Experimentally, GeS (Pnma) has an electron affinity of 4.11 eV (photoemission ionisation energy minus band gap). HSE06@PBE gives a freestanding sheet of orthorhombic germanium monosulfide (2 layers thick) an electron affinity of 3.2 eV.
PBEsol gives the (010) surface plane of FeB-type lanthanum monosilicide (4.0-Å-thick slab) an electron affinity of 2.4 eV.
PBEsol gives the (110) surface plane of AgBiO2 (Pmc2_1) (10.6-Å-thick slab) an electron affinity of 2.9 eV.
LDA gives the (010) surface plane of Mg4SeTe3 (Cm) (11.3-Å-thick slab) an electron affinity of 3.6 eV.